When Fe4CoPt5 (No. 123) is calculated with PET-OMat-S (machine-learned potential), the isotropic shear modulus μ (Hill approximation) is 140.4 GPa, the E_Hill is 338.8 GPa, the single-crystal elastic constant C11 is 445.0 GPa, the single-crystal elastic constant C12 is 45.61 GPa, the single-crystal elastic constant C13 is 124.0 GPa and the single-crystal elastic constant C33 is 272.2 GPa.

When CoRhAl2 (No. 123) is calculated with PET-OMat-S (machine-learned potential), the formation energy per atom is -0.81 eV/atom.

When TaWCu6 (No. 187) is calculated with WC, the average DOS within approximately ±0.2 eV of the Fermi level is 0.764 states/eV per atom.

We ran PET-OMat-S+D3(BJ) (machine-learned potential) on AlB3N4 (No. 44) and found that its average volume per atom is 10.6 Å^3/atom.

When Li6CoBi2 (P-62m) is calculated with PBEsol, the spin polarization near the Fermi level is -49.62 % and the largest local spin magnetic moment μ_spin is 1.333 μB.

We ran PBE on TaSbO5 (No. 107) and found that its me* is 0.94 m0.

We ran r2SCAN on BiRuO3 (No. 161) (+4.5% [0001]/[1-100] shear strain) and found that its average nearest-neighbor distance is 2.107 angstrom, its distance from ruthenium to the closest atom in its first coordination shell is 2.030 angstrom and its maximum first-shell bond length around ruthenium is 2.100 angstrom.

We ran r²SCAN+rVV10 on Ba2BiTaO6 (No. 148) and found that its wavenumber of the lowest-lying optical phonon at the Brillouin zone centre (negative if imaginary) is 24.28 cm^-1.

When HfTi3O8 (No. 21) is calculated with r²SCAN+D3(BJ)-ATM, the me* is 0.73 m0.

We ran PBE on an atomically thin sheet of HfSSe (remark: without LO-TO splitting) and found that its highest Γ-point phonon frequency is 302 cm^-1.

When La2RuBiO6 (No. 225) is calculated with LDA, the magnetic moment per atom is 0.06 μ_B/atom.

We ran Vashishta (force field) on orthorhombic tridymite (silica) (No. 20) (-1.6% biaxial strain parallel to (100)) and found that its average volume per atom is 14.0 Å^3/atom. Measurements on unstrained SiO2 (C2221) find a volume of 15.08 Å³/atom (diffraction).